Simulation summary

crystal; space group; case; theory; remark; result; experimental value
SbSCl; Pnma; -; rev-vdW-DF2; -; mean atomic volume 25 A^3/atom; -
Mo2W3TaN6; P3m1; -; DFT (PBEsol); -; theoretical band gap E_g 0.0 eV; -
cubic Si3N4; -; -; PBE+D3(BJ); doubtful: it includes the strain energy of another functional's geometry; ΔH_f -1.1 eV atom⁻¹; formation enthalpy -776 kJ/mol (powder, oxide melt drop solution calorimetry)
Al2Ge2O5; P-3m1; at the lattice parameters of Sc2Ge2O5; HSE06 hybrid DFT; -; theoretical band gap E_g 1.6 eV; -
β-InSe; P63/mmc; started as P63/mmc; PBE+D3(BJ); -; mean atomic volume 30 A^3/atom; -
Co2NiCu2; P3m1; +1.5% uniaxial strain along [0001]; WC; -; magnetization M 0.8 Bohr magnetons per atom; -
Hf3Si3N8; Pm; -; DFT (PBEsol); -; "calculated density 6.534 g/cc; mean distance to the closest neighbouring atom 1.819 angstrom; unit cell dimension a 8.088 angstrom; lattice parameter b 3.145 angstrom; c-axis lattice parameter 8.158 angstrom; angle β between the conventional lattice vectors a and c 116.3 degrees"; -
Au8O3S; P-42m; -; r2SCAN+D3(BJ); doubtful: it includes the strain energy of another functional's geometry; ΔH_f 0.1 eV atom⁻¹; -